Calculated properties

compound  space group  case  theory  result  lab value
Na3NbO4  Fmm2  -  r2SCAN  volume per atom 13 Å³ per atom  Na3NbO4 (C2/m): volume = 12.25 Å³/atom (300 K, diffraction)
VTcCl6  No. 163  -  r2SCAN+U+rVV10  largest site-resolved magnetic moment 2.30 μB; μ0M 0.00 T; energetic preference for ferromagnetism over the lowest-lying alternative ordering -78 meV per magnetic atom  -
AgBiTe2  Fd-3m  element: Ag  PBEsol, harmonic  PBEsol frequency of the lowest zone-center optical mode (imaginary given as negative) 24 1/cm; highest Γ-point phonon frequency without LO-TO splitting (PBEsol) 121 1/cm; lowest phonon frequency at cell-doubling q-points (PBEsol, negative if imaginary) 24 1/cm; largest imaginary phonon frequency from PBEsol (shown as negative, 0 if none) 0 1/cm; maximum phonon frequency (PBEsol) 129 1/cm; average phonon frequency (PBEsol) 77 1/cm  -
Na5CoO4F2  No. 15  -  r2SCAN  density 2.94 g cm⁻³; signed distance to the hull of all other phases (positive above) 45 meV/atom; E_coh 3.82 eV atom⁻¹  -
Mn2OI2  No. 139  -  HSE06  net magnetization 0.0 Bohr magnetons per atom  -
Ca2MgGe2  P4/mbm  -  PBE  volume per atom 24 Å³ per atom  -
BaMnCuAs2  No. 66  -  r2SCAN  volume per atom 22 Å³ per atom  -
Ca3ScAs3  No. 161  -  r2SCAN  density 3.88 g cm⁻³; signed distance to the hull of all other phases (positive above) -3 meV/atom; E_coh 4.14 eV atom⁻¹  -
MnAg4  No. 164  -  r2SCAN  density 9.48 g cm⁻³; E_coh 2.90 eV atom⁻¹; N(EF) 0.31 per eV per atom  -
NaEuTiO4  Cmcm  -  r2SCAN  ΔHf -3.0 eV atom⁻¹  -
YMn2P2  No. 139  -  r2SCAN  volume per atom 16 Å³ per atom  -
thallium tetrathiophosphate  No. 217  -  r2SCAN  volume per atom 28 Å³ per atom  Tl3PS4 (Pnma): volume = 26.53 Å³/atom (diffraction)
PrBeSi  No. 194  -  PBE  volume per atom 20 Å³ per atom  -
CsGaS2-mC16  C2/c  -  DD-RSH-CAM with spin-orbit coupling  theoretical smallest vertical gap relative to the band gap Eg, both from DD-RSH-CAM 0.02 eV  -
Sr2AgFeO5  Ima2  -  r2SCAN+U  density 5.32 g cm⁻³; signed distance to the hull of all other phases (positive above) 72 meV/atom; N(EF) 0.10 per eV per atom  -
TlLa2Cl7  C2/m  -  HSE06  volume per atom 27 Å³ per atom  -